Simulation summary

| crystal | space group | case | theory | result | observed |
|---|---|---|---|---|---|
| alpha-tungsten disilicide | - | - | r2SCAN meta-GGA | formation energy -0.31 eV atom⁻¹ | formation enthalpy -92.9 kJ/mol (tetragonal) |
| CeRh3 | Pm-3m | - | MACE-MPA-0 (a learned potential that was trained on PBE), at its own relaxed structure and not DFT's | mean atomic volume 16.9 Å3/atom | volume 16.28 Å³/atom (diffraction) |
| C15 Cr2Nb | - | - | optB88-vdW | spin moment at the Nb site 0.00 μ_B; spin moment at the Cr site 0.00 μ_B | - |
| Cu2Sb | P4/nmm | on the r2SCAN structure | RPA | cohesion energy 3.12 eV atom⁻¹ | - |